PbVO2(SeO3)F (No. 61) was studied in PBEsol, where its mean atomic volume equals 14 Å3/atom. In the lab, PbVO2(SeO3)F (Pbca) shows a volume of 14.46 Å³/atom (293 K, diffraction).

Within r²SCAN+D3, EuVO4 (I41/amd) is found to have a mean atomic volume of 14 Å3/atom.